Simulation summary

Q: What does PBE+D3(BJ) give for trigonal NbWSe$_{3}$Te (space group P3m1) (-3% biaxial strain in the (0001) plane)?
A: The volume is 20.6 Å³ per atom.

Task: estimate the vdW-DF-C09 result for hexagonal LuCuSn (space group P6$_{3}$mc).
Answer: volume 19.9 Å³ per atom

Q: What does r²SCAN+D3(BJ) give for Cd2SnZnO4 (space group P4mm)?
A: The volume is 14.1 Å³ per atom.

Task: estimate the AM05 result for trigonal Cd$_{2}$HgS$_{2}$Se (space group P3m1) (at 1.5 GPa).
Answer: volume 25.6 Å³ per atom

Experimentally, Au2Bi (Fd-3m) has a volume of 20.87 Å³/atom (diffraction).
Task: estimate the r2SCAN meta-GGA result for C15 Au$_{2}$Bi.
Answer: volume 21.8 Å³ per atom

Q: What does rigid-ion Morse (force field) give for monoclinic SnSi$_{3}$O$_{8}$ (space group C2/m)?
A: The volume is 9.2 Å³ per atom.

Task: estimate the PET-OMAD-S (machine-learned potential) result for orthorhombic WMo$_{2}$N$_{3}$ (space group Cmc2$_{1}$) (-0.75% biaxial strain in the (001) plane).
Answer: volume 9.7 Å³ per atom

Q: What does PBE+D3(BJ) give for tetragonal AuIn$_{2}$Bi$_{2}$ (space group I4mm)?
A: The volume is 25.9 Å³ per atom.

Q: What does WC give for rhombohedral ZnTlGaO$_{4}$ (space group R3m) (at 3 GPa)?
A: The volume is 12.2 Å³ per atom.

Measurements on unstrained NaNbO3 (Pbcm) find a volume of 11.88 Å³/atom (diffraction).
Task: estimate the GGA-PBE result for T2-phase NaNbO$_{3}$ (-1% biaxial strain in the (110) plane).
Answer: volume 12.0 Å³ per atom

In experiments on unstrained AlF3 (R-3c), the volume is 10.92 Å³/atom (diffraction).
Q: What does WC give for cubic AlF$_{3}$ (space group Pm-3m) (-2% biaxial strain in the (001) plane)?
A: The volume is 11.5 Å³ per atom.

Q: What does GGA-PBE give for orthorhombic KCo$_{3}$Sn$_{3}$ (space group Pmmn)?
A: The volume is 19.6 Å³ per atom.

Task: estimate the CHGNet 0.3.0 (machine-learned potential) result for cubic KPdIn (space group F-43m).
Answer: volume 28.3 Å³ per atom

Task: estimate the PET-OMat-S (machine-learned potential) result for InGaAl2P4 (space group P1).
Answer: volume 22.2 Å³ per atom

Q: What does WC give for PtCu5 (space group C2/m) (+0.5% uniaxial strain along [001])?
A: The volume is 12.1 Å³ per atom.

As measured, Ni (Fm-3m) has a volume of 10.94 Å³/atom (293 K, diffraction).
Task: estimate the GGA-PBEsol result for hcp Ni (space group P63/mmc) (started as hcp).
Answer: volume 10.4 Å³ per atom